r2SCANh run on Li2CdSnS4 (space group I-42m) finished: calculated direct gap E_g,dir = 3.055 eV [observed: Li2CdSnS4 (Pmn21): band gap 3.26 eV (powder, diffuse reflectance)]
SCAN run on Sn3S2Se4 (space group No. 156) finished: m_h* (harmonic average over directions) = 0.634 m_e
TM run on Ge2Ga2S5 (space group No. 164) (remark: doubtful: it includes the strain energy of another functional's geometry) finished: ΔE_f = -0.45 eV atom⁻¹
HSE run on Ge4Sn2S3Te3 (space group P3m1) finished: calculated band-gap energy = 0.23 eV
GGA-PBEsol run on PbS2 (space group No. 129), on the lattice of NpS2 (remark: without LO-TO splitting) finished: top zone-centre optical mode = 262 cm⁻¹
PET-OMAD-S (machine-learned potential) run on Na2ZnSnSSe3 (space group Cm) finished: shear modulus (VRH average) = 10.78 GPa, E_VRH = 29.13 GPa, ν_VRH = 0.351, longitudinal wave speed c_L in a polycrystal = 3.358 km s⁻¹, polycrystalline transverse sound velocity = 1.609 km s⁻¹, elastic Debye temperature θ_D = 184.5 K
HSE run on Ag4Mg5Tl (space group No. 123) finished: N(E) within ~0.2 eV of E_F = 0.253 states/eV per atom
rMGGAC run on C6H12N2Te4 (space group No. 2) finished: m_h* (harmonic average over directions) = 0.962 m_e, optical transition energy (median) = 4.939 eV
GGA-PBEsol run on Mg2Cu2BiSb (space group P-4m2) finished: ΔE_f = -0.21 eV atom⁻¹
MS2 run on Pb2FeTaO6 (space group No. 123), -3.6% biaxial strain in the (110) plane (remark: not the ground state; doubtful: the run may have ended in a false, metastable or unconverged electronic or spin state) finished: reflectance R at λ = 589 nm = 26.79 %, RI at 589 nm = 3.116, extinction coefficient k at 589 nm = 0.291, RI at 193 nm = 2.113, extinction coefficient k at 193 nm = 1.987
MACE-MPA-0 (machine-learned potential) run on Sn2Si4C3Ge3 (space group No. 25), +2% biaxial strain in the (010) plane finished: volume per atom = 18.1 Å^3/atom
HSE run on MnFeGe (space group No. 59), at 4 GPa (remark: doubtful) finished: volume per atom = 14.6 Å^3/atom
r²SCAN run on CaLa2IrO6 (space group No. 148) (remark: without LO-TO splitting) finished: top zone-centre optical mode = 682 cm⁻¹
AM05 run on CdPbAs2 (space group No. 122) finished: volume per atom = 29.9 Å^3/atom
rMS-RPBEl run on MgMnCoPt (space group F-43m), on the lattice of MgMnRhPt finished: N(E) within ~0.2 eV of E_F = 0.896 states/eV per atom, mean Fermi velocity ⟨v_F⟩ = 2.674 10⁵ m/s, spin polarisation in the vicinity of the Fermi level = -54.01 %, maximum local spin moment = 3.738 μ_B
SevenNet-0 (machine-learned potential) run on BaY2Se3 (space group No. 164), P-3m1 order finished: ΔE_f = -1.86 eV atom⁻¹